Calculated properties

HSE gives rock salt CdS [Fm-3m] (+1% biaxial strain parallel to (001)) a calculated smallest direct gap of 2.466 eV. Measurements on unstrained CdS (greenockite, P63mc) find a band gap of 2.4 eV. PET-MAD-S 1.6 (machine-learned potential) gives irarsite (IrAsS) [P213] a volume of 16.4 Å³/atom. PET-OMat-S (machine-learned potential) gives cubic HfMnCoGe [F-43m] a volume of 13.5 Å³/atom. HSE06+D3(BJ) gives monoclinic HfSnPt2Se8 [P2/m] (-2.4% axial strain in the [100] direction) a calculated band gap of 0.59 eV. vdW-DF3-opt2 gives α-Cr a volume of 11.3 Å³/atom. In experiments on it, the volume is 11.99 Å³/atom (diffraction). rMGGAC predicts that BaHfP2O8 [P-3m1] has a calculated smallest direct gap of 5.460 eV. HSE gives monoclinic Ti2NbV2Fe [C2/m] a volume of 14.8 Å³/atom. r²SCAN predicts that cubic FeTaF6 [Fm-3m] (+1% axial strain in the [001] direction) has a net magnetic moment of 0.38 μB/atom. GGA-PBEsol gives orthorhombic Pb2Ge3Si3 [Amm2] a formation energy of 0.27 eV/atom. N12 predicts that trigonal CsRb2Br3 [P-3m1] has a lowest optical phonon at the zone centre (negative if imaginary) of 33.72 cm⁻¹, a mean electronic relative permittivity of 2.446, a long-wavelength refractive index (mean over directions) of 1.564 and a birefringence (extraordinary less ordinary index) of 0.003. SevenNet-l3i5 (machine-learned potential) predicts that hexagonal Mn3SnGe2 [P6/mmm] has a shear modulus (Hill average) of 57.29 GPa, a Young's modulus (Hill average) of 139.1 GPa, an elastic constant C11 of 139.0 GPa, an elastic constant C12 of 27.37 GPa, an elastic constant C13 of 54.54 GPa and an elastic constant C33 of 203.2 GPa. r²SCAN predicts that tetragonal Mg2ZrRh4Ge [P4/mmm] has a calculated band gap of 0.00 eV. rVV10 predicts that trigonal NbVN2 [P3m1] has a volume of 12.2 Å³/atom. GGA-PBEsol gives MnP-type WP (+2% axial strain along [100] at fixed cross-section) a density of states within about 0.2 eV of the Fermi level of 0.432 states/eV per atom, an energy relative to the unstrained cell of 6.419 meV/atom and a uniaxial stress, positive in tension of 6.799 GPa. MS-PBEl gives Ga2STe2 [I41md] a volume of 35.1 Å³/atom. r²SCAN gives A15 V3Ga a volume of 13.4 Å³/atom.